First-principles data

Formula & Space group & Case & Functional & Remark & Magnetic moment per atom [μ_B/atom] & lab value \\
\hline
Cu$_2$In$_2$O$_5$ & P6$_3$/mmc & - & LAK & - & 0.2 & - \\
molybdenum(III) bromide (MoBr$_3$) & P6$_3$/mcm & (10$\bar{1}$0) in-plane biaxial strain of -0.8% & PBE+D3(BJ) & doubtful: the k-mesh, or the interpolation on it, may be too coarse & 0.5 & - \\
La2ScRuO6 & Fm-3m, #225 & - & revPBE & - & 0.1 & - \\
SrNi$_2$Nb$_2$O$_9$ & Aea2 & - & PBE+U & - & 0.4 & - \\
TiNbO$_4$ & I$\bar{4}$m2 & under uniaxial strain of -1.6% in the [110] direction & TPSS & - & 0.1 & - \\
BaFe$_2$Ga$_2$O$_7$ & C2/c & - & DFT-r2SCAN & - & 0.0 & - \\
alpha-molybdenum(III) chloride & C2/m & (001) in-plane biaxial strain of -3.6% & r²SCAN+rVV10 & - & 0.0 & - \\
Ru$_3$Co & Imm2 & under uniaxial strain of -3% in the [010] direction & PBE+rVV10L & - & 0.2 & - \\
manganese silicide (MnSi) & P6$_3$/mmc & input structure: wurtzite (B4) & DFT-PBEsol & - & 1.0 & MnSi (P213): saturation moment per atom 0.2 μB (magnetization measurement) \\
CrFeCoNi & Pmm2 & - & DFT-r2SCAN & doubtful & 0.6 & Fe0.25Co0.25Ni0.25Cr0.25 (alloy, Fm-3m): saturation moment per atom 0.24 μB (5 K, SQUID magnetometry) \\
VPd3 & Pm-3m & - & SCAN & - & 0.3 & - \\
TiPd$_6$Ge$_3$Si$_3$ & P$\bar{6}$m2 & - & DFT-PBEsol & - & 0.1 & - \\
NaLiMn2F7 & Imm2 & - & PBE+U & - & 0.8 & - \\
Eu3AsBr3 & I4_132, #214 & - & PBE+U & - & 3.0 & - \\
HfCo5NiGe6 & Cmm2 & +0.75% uniaxial strain along [100] & DFT-PBEsol & - & 0.0 & - \\
manganese thiophosphate (MnPS$_3$) & - & nanosheet & PBE+U & not the ground state & 1.0 & - \\